[HSE06] HgWS2 in R3m, #160: calculated band gap = 0.3 eV
[HSE06] orthorhombic LaScO3 in Pnma: calculated band gap = 5.8 eV; vs measured: band gap = 6.0 eV (onset of optical conductivity)
[r²SCAN] Mg2ZnO3 in Immm, #71: calculated band gap = 3.6 eV
[HSE06] Li2SiS3 in Cmc2_1, #36: calculated band gap = 4.1 eV
[r²SCAN+rVV10] lithium niobite (LiNbO2): calculated band gap = 1.9 eV
[HSE06] SrNdGaO4 in Cmcm (remark: 4f levels left out): calculated band gap = 4.8 eV
[r²SCAN+rVV10] Zn3Ru8Te19 in Cmc2_1, #36: calculated band gap = 0.5 eV
[HSE06] YInS2 in R-3m: calculated band gap = 1.5 eV
[HSE06] RbGaSi7P2 in Pm: calculated band gap = 1.1 eV
[r²SCAN] NiCd in Fd-3m: calculated band gap = 0.0 eV
[HSE06] Be5Al6O14 in P21: calculated band gap = 7.0 eV
[r²SCAN+rVV10] K15Bi17O32 in C2, #5: calculated band gap = 0.3 eV
[HSE06] CuMn2P2N5 in Cmc2_1, #36: calculated band gap = 3.3 eV
[HSE06] ordered Sr2Ge0.5Si0.5B2O7 in P1, #1: calculated band gap = 6.0 eV
[PBEsol] LiNbB4 in Immm: calculated band gap = 0.0 eV
[r²SCAN] Zn2AsN3 in Cmc2_1, #36: calculated band gap = 1.9 eV
[HSE06] La2Ti4O11 in P6_3, #173: calculated band gap = 4.2 eV
[r²SCAN] MnBe4 in R-3m, #166: calculated band gap = 0.0 eV
[r²SCAN] Co4PtGa5 in P4/m, #83: calculated band gap = 0.0 eV
[r²SCAN] ErFe2B2C in I4/mmm, #139 (remark: 4f levels left out): calculated band gap = 0.0 eV
[DD-RSH-CAM with spin-orbit coupling] ordered Ba0.5Sr1.5ScGaO5 in P-62c, #190: calculated band gap = 5.7 eV
[HSE06] RbGa3S5 in P2_1/c, #14: calculated band gap = 4.0 eV
[r²SCAN] Hf3TlN in Cmcm, #63: calculated band gap = 0.0 eV
[HSE06] ordered Ge0.5Si0.5B19As19 in P3, #143: calculated band gap = 1.7 eV